Computed values

Fe2Mn4Ni3Pt (110) (P4mm), 6.0 Å thick film
functional: r²SCAN
surface formation energy: 2.0 J/m2

Ba3SrSn2O8 (Cm)
functional: MGGAC
conduction-band effective mass: 0.41 m₀

Ga5P4Sb (010) (Cm), 5.9 Å thick film
functional: HSE
nearest-neighbor distance averaged over all atoms: 2.373 Å
film thickness measured between the outermost atomic centers: 4.855 Å
shortest interatomic contact: 2.318 Å

MoPt2-type Pt2W
functional: OFR2
remark: doubtful: it includes the strain energy of another functional's geometry
formation energy: -0.3 eV per atom

AgCoY2 (110) (P4/mmm), 7.1 Å thick film
functional: r²SCAN
remark: doubtful
work function Φ: 3.3 eV

orthorhombic CuO2Sr (100), 5.4 Å thick film
functional: GGA-PBEsol
average DOS within approximately ±0.2 eV of the Fermi level: 0.317 states/eV per atom

BaNiO3 (P6_3mc), Se_{Ni} center, 1 out of 6
functional: GGA-PBEsol
cell parameter a: 5.602 Å
unit-cell parameter c: 4.884 Å
average nearest-neighbor distance at the 6-coordinate dopant site: 1.820 Å
relative change in volume per atom: 2.485 %

MnSnTe4Tl2 (I-42m)
functional: r²SCAN
remark: not the ground state
cell parameter a: 8.659 Å
unit-cell parameter c: 7.126 Å
measured: a = 8.45 Å

GeYZr, thin (100)-oriented layer, approximately 8 Å thick, indexed in the unit cell of the ordered structure
functional: HISS
calculated band gap Eg: 0.0 eV

Ca3CuPt3 (Cmcm), Au_{Cu} center, 1 out of 6
functional: r²SCAN
cell parameter a: 4.275 Å
length of lattice vector b: 10.19 Å
unit-cell parameter c: 13.79 Å
average nearest-neighbor distance at the 4-coordinate dopant site: 2.697 Å
relative change in volume per atom: 0.741 %

Ba5Mg (C2/m)
functional: HSE
calculated band gap Eg: 0.0 eV

AlGaIn3P5 (C222_1)
functional: SevenNet-0 (machine-learned potential)
VRH shear modulus G: 28.73 GPa
Young's modulus E in the Hill approximation: 74.91 GPa
highest Γ-point phonon frequency of the simulation cell: 366.4 1/cm
mixing energy relative to In3Ga2P5 and In3Al2P5 in the I-4m2 structure: -1.390 meV per atom
Poisson's ratio (Hill): 0.304
theoretical Vickers hardness (Hv, empirical model): 4.338 GPa

La2Sn2O7 (Fd-3m), Sr substituting for La, 1 in 8
functional: r²SCAN
cell parameter a: 10.73 Å
average nearest-neighbor distance at the 8-coordinate dopant site: 2.617 Å
relative change in volume per atom: 0.196 %

Pt3Si2Sr (P6_3/mmc)
functional: HSE
calculated band gap Eg: 0.0 eV

HfZrS4, neutral S vacancy (next to 1 Hf and 2 Zr) in a sheet, 24-atom cell, from the pure elements
functional: r2SCAN+D3(BJ)-ATM
remark: doubtful: it includes the strain energy of another functional's geometry
E_f: 3.9 eV

SrCuCl4 (I4/mcm)
functional: GGA-PBEsol
cell parameter a: 6.821 Å
unit-cell parameter c: 12.45 Å
ρ_calc: 3.360 g/cc
nearest-neighbor distance averaged over all atoms: 2.380 Å
average nearest-neighbor distance around Sr (CN = 8): 2.966 Å